When a (10-10) slab of TlHg<sub>5</sub>Dy<sub>3</sub> (P6<sub>3</sub>/mcm) is calculated with r²SCAN (remark: on the DyHg2 side of (10−10), next to Dy and Hg), the r2SCAN dissociative adsorption energy of H<sub>2</sub> (adjacent fragments) is -0.51 eV.
When CdMg<sub>5</sub>O<sub>6</sub> (C2/m) is calculated with r²SCAN, the calculated VBM–CBM gap is 3.66 eV.
We ran r²SCAN+rVV10 on Mn<sub>2</sub>BiO<sub>6</sub> (P-31m) and found that its mass density is 6.96 g cm⁻³, its energy above the convex hull of competing phases is 3 meV atom⁻¹, its E<sub>coh</sub> per atom is 4.76 eV atom⁻¹ and its DOS at E<sub>F</sub> is 0.10 per eV per atom.
When V<sub>23</sub>ZrSc<sub>4</sub>Ge<sub>24</sub> (C2) is calculated with r²SCAN, the modulus of rigidity (G) is 102 GPa and the E is 247 GPa.
We ran r²SCAN0 on Y8RuSi7O28 (Cm) and found that its calculated VBM–CBM gap is 4.28 eV.
When HgF2 (Fm-3m) is calculated with r²SCAN+rVV10, the net magnetization is 0.00 μB/atom.
We ran r²SCAN on Mo3Mn3C (Fd-3m) and found that its formation energy from the elements is -0.05 eV atom⁻¹.
We ran GGA-PBEsol on NbCrCa<sub>2</sub>O<sub>6</sub> (P2<sub>1</sub>/c) and found that its mass density is 4.74 g cm⁻³ and its energy above the convex hull of competing phases is -29 meV atom⁻¹.
When W<sub>2</sub>La<sub>2</sub>O<sub>9</sub> (P-1) is calculated with HSE, the volume is 13.6 Å³/atom. In the lab, it shows a volume of 13.37 Å³/atom (293 K, diffraction).
When MnNiMgO<sub>4</sub> (P4<sub>1</sub>22) is calculated with r²SCAN+U, the largest local moment is 2.61 μ_B, the magnetisation μ<sub>0M</sub> is 0.16 T and the min(E<sub>non</sub>-FM) − E<sub>FM</sub> is -18 meV per magnetic atom.
We ran r²SCAN on lithium dissolved at low concentration in V<sub>15</sub>LiC<sub>8</sub> (Cm) and found that its enthalpy of solution of the dopant is 2.45 eV, its dopant solution enthalpy ΔH<sub>sol</sub> at the solid solubility limit is 2.45 eV, its dopant relaxation volume is 0.8 Å^3 and its binding energy of the impurity-vacancy pair is 0.99 eV.
We ran r²SCAN on the (211) surface of YB6 (Pm-3m) and found that its workfunction is 4.41 eV. Experiment gives YB6 (Pm-3m) a work function of 2.22 eV (thermionic emission).
When a (111) slab of ReO<sub>2</sub>F<sub>3</sub> (rhenium dioxytrifluoride) (Cmce) is calculated with r²SCAN+rVV10, the E<sub>surf</sub> is 0.11 J m-2.
When tetragonal double perovskite GaSr<sub>2</sub>SbO<sub>6</sub> is calculated with HSE (remark: or more), the minimum vertical separation between the two lowest conduction bands near the CBM (HSE06) is 3 eV.
We ran DD-RSH-CAM with spin-orbit coupling on TlIn3Al8P12 (P1) and found that its calculated VBM–CBM gap is 2.41 eV.
When a (010) slab of In<sub>2</sub>Na<sub>2</sub>SiS<sub>6</sub> (Cc) is calculated with r²SCAN, the E<sub>surf</sub> is 0.37 J m-2.
We ran r²SCAN+rVV10 on orthorhombic AgDy2O4 (Cmce) (remark: 4f moments left out) and found that its largest local moment is 0.20 μ_B, its magnetisation μ<sub>0M</sub> is 0.00 T and its min(E<sub>non</sub>-FM) − E<sub>FM</sub> is -10 meV per magnetic atom.
When Sn<sub>4</sub>Rh<sub>4</sub>Ca<sub>3</sub> (I-43m) is calculated with r²SCAN, the modulus of rigidity (G) is 26 GPa and the E is 71 GPa.
When GdCuSb2 (P4/nmm) is calculated with r²SCAN, the volume is 23.1 Å³/atom.
We ran r²SCAN on a (0001) slab of Al<sub>2</sub>Zr<sub>5</sub>C<sub>3</sub> (R-3m) and found that its F adsorption energy (r2SCAN) is -3.369 eV.
When a (103) slab of V<sub>3</sub>TaC (Pnma) is calculated with GGA-PBEsol, the E<sub>surf</sub> is 3.17 J m-2.
We ran r²SCAN on HfY<sub>2</sub>N<sub>3</sub> (P-3m1) and found that its mass density is 8.21 g cm⁻³, its energy above the convex hull of competing phases is 9 meV atom⁻¹, its E<sub>coh</sub> per atom is 6.80 eV atom⁻¹ and its DOS at E<sub>F</sub> is 0.18 per eV per atom.
When chalcopyrite-type zinc tin diphosphide is calculated with r²SCAN, the ε<sub>∞</sub> (r2SCAN) is 10.47. When ZnSnP2 (I-42d) is measured, the electronic permittivity is 8.08 (chalcopyrite, 300 K).
We ran r²SCAN on Zn<sub>2</sub>PdTi<sub>3</sub> (P4mm) and found that its formation energy from the elements is -0.35 eV atom⁻¹.